Computed values

## TaW3S8 in Pmm2, -2% biaxial strain parallel to (010)
r²SCAN+D3(BJ) results
mean atomic volume: 17.6 Å^3/atom

## ordered ZnSe0.5Te0.5 in R3m, +3% axial strain in the [0001] direction
DFT (r2SCAN) results
mean atomic volume: 26.0 Å^3/atom

## ordered HgS0.8Se0.2 in I-4m2
Stillinger-Weber (force field) results
mean atomic volume: 25.7 Å^3/atom

## Ga2CO in R-3m
DFT (PBE) results
mean atomic volume: 10.7 Å^3/atom

## PbCdS2 in R3m, P = 6 GPa
SCAN results
mean atomic volume: 26.3 Å^3/atom

## Li2MnF6 in P-31c, no spin
DFT (PBE) results
mean atomic volume: 10.7 Å^3/atom
experiment: Li2MnF6 (P-3m1): volume = 10.44 Å³/atom (diffraction)

## ZrVN2 in P-3m1, -1.5% biaxial strain parallel to (0001)
SevenNet-l3i5 (machine-learned potential) results
mean atomic volume: 10.6 Å^3/atom

## Li5In4 in P-3m1, +1.6% axial strain in the [11-20] direction
DFT (r2SCAN) results
mean atomic volume: 19.3 Å^3/atom

## Sc4YAl2N7 in R3m
PET-OMAD-S (machine-learned potential) results
mean atomic volume: 10.8 Å^3/atom

## germanium carbide in P-6m2
r²SCAN+D3(BJ) results
mean atomic volume: 11.0 Å^3/atom

## monoclinic InGaO3 in C2/m, -0.8% biaxial strain parallel to (001)
DFT (PBEsol) results
mean atomic volume: 12.3 Å^3/atom
experiment: unstrained InGaO3 (P63/mmc): volume = 11.42 Å³/atom (diffraction)

## PtAg in P4/mmm
DFT (PBE) results
mean atomic volume: 16.5 Å^3/atom

## Pt4GeSi3 in Cmc21, -1% biaxial strain in the (001) plane
PET-OMAD-S (machine-learned potential) results
mean atomic volume: 15.1 Å^3/atom

## ordered Zr0.25Ti0.75O2 in C222, +2% axial strain in the [001] direction
rigid-ion Morse (force field) results
mean atomic volume: 12.2 Å^3/atom

## boron antimonide in P-6m2
rev-vdW-DF2 results
mean atomic volume: 22.9 Å^3/atom

## Cd3SSeTe in P3m1
DFT (r2SCAN) results
mean atomic volume: 23.8 Å^3/atom